PBE0@PBE run on Bi1 Li1 Se1 Te1 (Pmn21, orthorhombic), +3% [001] uniaxial strain, lateral dimensions fixed finished: calculated bandgap energy = 1.98 eV
SevenNet-0 (machine-learned potential) run on Ge1 Hf1 O6 Zr1 (P3m1, trigonal) (remark: without LO-TO splitting) finished: top zone-centre optical mode = 591 cm⁻¹
r²SCAN run on In6P5As (C222), -2.4% biaxial strain in the (001) plane, other dimensions held finished: E_strain = 14.63 meV atom⁻¹, average of the two in-plane principal stresses (tension taken as positive) = -3.936 GPa
GGA-PBEsol run on wurtzite GaN (P63mc), -0.5% uniaxial strain along [0001] finished: cell parameter a = 3.186 Å, unit-cell edge length c = 5.159 Å, crystallographic density Dx = 6.132 g/cm3, average nearest-neighbor distance ⟨dNN⟩ = 1.945 Å, smallest first-neighbour distance of gallium = 1.945 Å, maximum distance from Ga to its first-shell neighbors = 1.948 Å; vs experiment: unstrained GaN (P63mc): density 6.1 g/cm³ (298 K); unstrained GaN (wurtzite, P63mc): a = 3.189, c = 5.186 Å (quoted experimental value)
PET-MAD-S 1.6 (machine-learned potential) run on monoclinic cobalt diantimonide, uniaxially strained by +1% along [100] finished: E_strain = 1.048 meV atom⁻¹, axial stress under uniaxial loading (tensile positive) = 1.663 GPa
PET-OMat-S (machine-learned potential) run on Na1 Pb5 (P-421m, tetragonal) finished: formation energy per atom = 0.04 eV atom⁻¹
PET-OMat-S (machine-learned potential) run on In2Ga2NAs3 (R3m) finished: formation energy per atom = -0.10 eV atom⁻¹
GGA-PBE run on titanium mononitride (TiN) finished: atomic volume = 9.6 Å^3/atom; vs experiment: volume 9.49 Å³/atom (diffraction)
GGA-PBEsol run on half-Heusler TiNiSi (remark: without LO-TO splitting) finished: top zone-centre optical mode = 343 cm⁻¹
GGA-PBEsol run on aluminium phosphide (AlP) (F-43m, cubic), fixed AlAs cell finished: Hill-averaged Poisson ratio = 0.175, aggregate compressional wave velocity VP = 7.262 km s⁻¹, shear sound speed (polycrystalline) = 4.559 km s⁻¹, Debye characteristic temperature from elastic data = 526.8 K; vs experiment: unstrained AlP (F-43m): Debye temperature 687 K (300 K)
EAM (force field) run on Ag2 Al3 Co1 (P3m1, trigonal), uniaxially strained by -1% along [1-100] (remark: doubtful: it relaxed to a cell whose proportions differ from the given one's by over 8%) finished: E_strain = 0.590 meV atom⁻¹, axial stress under uniaxial loading (tensile positive) = -1.200 GPa
r²SCAN run on Al1 Ni2 (P-3m1, trigonal), uniaxially strained by +3% along [11-20] finished: atomic volume = 11.3 Å^3/atom